| Crystal | Space group | System | Functional | Remark | Result | measured |
|---|---|---|---|---|---|---|
| S2 Se2 Ta1 Tl3 | Fmm2 | - | MACE-MPA-0 (machine-learned potential) | - | volume 31 Å³/atom | - |
| AlTaO₄ (aluminum tantalum oxide) | I4₁md | - | PBEsol | - | mean electronic relative permittivity 4.746; long-wavelength refractive index (mean over directions) 2.179; birefringence (extraordinary less ordinary index) 0.027 | - |
| Sb2Se2S | - | sheet | HSE03 | doubtful | ionization potential 5.9 eV | - |
| ThCo₂As₂ (thorium cobalt arsenide) | - | (100)-oriented film, ≈8-Å-thick layer, indices in the ordered crystal's lattice basis | PBEsol | - | lattice constant a 4.134 Å; lattice constant b 9.240 Å; mean distance to the nearest neighbour 2.414 Å; height between the outermost atoms 6.807 Å | - |
| C6 Pb1 Si5 | Pm | V_Si[0] (site 3 of 5), supercell of 24 atoms | HSE06@PBE | doubtful: the cell, or its vacuum, may be too small for this result | calculated widest gap near the Fermi level 0.854 eV; calculated gap between filled and empty levels 0.854 eV | - |
| ZrS₂ (zirconium sulfide) | P2₁/c | (010) facet, 12.7 Å thick layer | r2SCAN | - | ionization potential 4.3 eV | ZrS2 (P-3m1): ionisation energy 6.9 eV (single crystal, (001) face, photoemission threshold) |
| zinc-blende CdS | F-43m | (110) surface, 14.4 Å film | HSE06@PBE | - | calculated band gap 2.3 eV | bulk CdS (cubic, F-43m): band gap 2.48 eV |
| NaBiO₂ (sodium bismuth oxide) | C2/c | - | revPBE | - | calculated smallest direct gap 1.214 eV | - |